Calculated properties

Compound  Space group  System  Theory  Remark  Result  measured
CSi3  P3m1  -  DFT-PBEsol  -  near-Fermi-level density of states (DOS, window half-width ≈ 0.4 eV) 0.209 states/eV per atom  -
VCu₂Al  Fm3̄m, no. 225  -  PET-OMat-S (machine-learned potential)  -  cell volume per atom 13.1 Å3/atom  -
2H β-GaSe  -  initial space group P63/mmc  rev-vdW-DF2  -  lowest optical-branch frequency at the BZ center (negative for an imaginary mode) 18.26 1/cm; isotropic average of the lattice thermal conductivity tensor at 300 K 14.55 W m-1 K-1; lattice thermal conductivity perpendicular to the c axis at 300 K 20.91 W m-1 K-1; phonon thermal conductivity along the c-axis at 300 K 1.832 W m-1 K-1; directionally averaged lattice thermal conductivity at 300 K without isotope scattering 15.20 W m-1 K-1  GaSe (P-6m2): thermal conductivity = 16.2 W/(m K) (single crystal, in the basal plane, 300 K, read from curves of Guseinov & Rasulov 1966), thermal conductivity = 2 W/(m K) (single crystal, along c, 300 K, read from curves of Guseinov & Rasulov 1966); GaSe (phase not stated): thermal conductivity = 9 W/(m K) (in the basal plane)
LaCuO₃  R3̄c, no. 167  -  DFT-HSE06  without LO-TO splitting  highest optical phonon frequency at Γ 591 1/cm  -
In3PSb2  P3m1  -  DFT-PBEsol  without LO-TO splitting  highest optical phonon frequency at Γ 292 1/cm  -
Tl3TeI  C2/m  -  r2SCAN+SOC  -  conduction-band effective mass 0.33 mₑ  -
Mg₂AgAlS₄  I4̄2m, no. 121  -  DFT-PBEsol  -  formation enthalpy -1.10 eV per atom  -
RbAgO₂  Pmmm, no. 47  -  r2SCAN0  -  calculated energy gap 3.36 eV  -
ScBiO₃  Cc, no. 9  -  PET-OMat-S (machine-learned potential)  -  cell volume per atom 14.1 Å3/atom  ScBiO3 (C2): volume = 13.73 Å³/atom (diffraction)
Li₂PbTe₃  Imm2, no. 44  -  PET-OMat-S (machine-learned potential)  -  cell volume per atom 34.3 Å3/atom  -
CaSr4Se3S2  Cm  -  DFT-r2SCAN  -  calculated minimum vertical band gap 3.058 eV  -
CsCa4As3  P4/mmm  -  PET-OMAD-S (machine-learned potential)  -  cell volume per atom 34.5 Å3/atom  -
NaLiTa₂S₄  P3̄m1, no. 164  -  DFT-HSE06  doubtful: it includes the strain energy of another functional's geometry  formation enthalpy -1.37 eV per atom  -
TiSi₃C₄  Amm2, no. 38  -  DFT-r2SCAN  doubtful  hole effective mass (harmonic mean over directions) 1.978 mₑ  -
BaCaNb2B8  Immm  -  DFT-HSE06  -  calculated energy gap 0.00 eV  -
Mg₄SrEr  I4̄m2, no. 119  -  DFT-r2SCAN  -  cell volume per atom 28.4 Å3/atom  -